DFT results

AuCuIn(1 1 0) surface (I4mm), film thickness 9.6 Å; SCAN; calculated Eg 0.00 eV
Ir7Rh3 (C2/m); LDA; calculated Eg 0.00 eV
Ni2AuSn2Sb2 (R-3m); LDA; calculated Eg 0.00 eV
YHg3 (P63/mmc); r2SCAN; calculated Eg 0.00 eV; vs experimental value: band gap = 0 eV (a metal, no gap)
MnFe5Ni4(1 1 0) surface (P4mm), film thickness 6.9 Å; PBEsol; calculated Eg 0.00 eV
Ca5LaN4(0 1 0) surface (C2/m), film thickness 3.6 Å; PBEsol; calculated Eg 0.00 eV
Sc7Co2S2(0 1 0) surface (Imm2), film thickness 13.5 Å; r2SCAN; calculated Eg 0.00 eV
RhIn2 (Fm-3m); HSE06; calculated Eg 0.00 eV
NaSrAs (F-43m); HISS+SOC; calculated Eg 2.21 eV
Au2CuZn4 (R-3m); HSEsol; calculated Eg 0.00 eV
Ir3Rh (P63/mmc); r2SCAN; calculated Eg 0.00 eV
IrIn (C2/m), (100) surface, 17.4 Å film; HSE06; calculated Eg 0.00 eV
NiAu2Sn4(0 0 1) surface (C2/m), film thickness 11.5 Å; r2SCAN+rVV10; calculated Eg 0.00 eV
CuPtSb(1 1 0) surface (Cmce), film thickness 9.8 Å; HSE12s; calculated Eg 0.00 eV
CrPd6Ru2 (Immm); r2SCAN (remark: doubtful); calculated Eg 0.00 eV
YZrSe3(0 1 0) surface (P2_1/m), film thickness 5.7 Å; LDA; calculated Eg 0.00 eV
HfZrSnS6 (R3), 2D sheet, 3 monolayers; r2SCAN+D3(BJ); calculated Eg 0.99 eV
EuFCl (P4/nmm), (100) surface, 8.0 Å film; PBEsol; calculated Eg 0.46 eV
Sc2Ni6Si(1 1 0) surface (C2/m), film thickness 8.6 Å; r2SCAN+rVV10; calculated Eg 0.00 eV
AuSn2Sb(11-20) surface (R-3m), film thickness 8.4 Å; r2SCAN; calculated Eg 0.00 eV
Hf6Fe5Ni (Immm); mBEEF; calculated Eg 0.00 eV
Bi2S2Te (Cm); HSE06+D3; calculated Eg 1.28 eV
Sc5Bi4Se (I4/mmm); HISS; calculated Eg 0.00 eV
La5PSe4(1 1 0) surface (I4/mmm), film thickness 9.0 Å; optB88-vdW; calculated Eg 0.00 eV